First-principles data

DFT-PBE run on tetragonal PrRu₂Zn₂B (P4/mmm, #123) finished: volume per atom = 16 Å³ per atom
DFT (r2SCAN) run on ScMnBi2 (P-6m2) finished: volume per atom = 26 Å³ per atom
r2SCAN+U run on triclinic La₂CrO₂Br₄ (P1̄, #2) finished: volume per atom = 25 Å³ per atom
DFT (r2SCAN) run on NaMn2O4 (Imma) finished: volume per atom = 11 Å³ per atom
r2SCANh run on wurtzite magnesium telluride (P6₃mc, #186) finished: volume per atom = 34 Å³ per atom; vs measured: volume = 32.42 Å³/atom (diffraction)
DFT (r2SCAN) run on rhombohedral LiMnCrCl₆ (R3, #146) finished: volume per atom = 21 Å³ per atom
DFT (r2SCAN) run on PdI2Br (C2) finished: volume per atom = 32 Å³ per atom
DFT (r2SCAN) run on ruarsite (RuAsS) (P21/c) finished: volume per atom = 16 Å³ per atom
DFT (r2SCAN) run on monoclinic Ta₂V₂CrOs₃ (Pm, #6), spin-unpolarized finished: volume per atom = 15 Å³ per atom
DFT (r2SCAN) run on orthorhombic Cs₂NiSb₂ (Cmcm, #63) finished: volume per atom = 38 Å³ per atom
r2SCAN+U run on orthorhombic MgFeCrO₄ (Imma, #74) finished: volume per atom = 11 Å³ per atom
DFT (r2SCAN) run on Hf3W3In2 (P4/mmm) finished: volume per atom = 20 Å³ per atom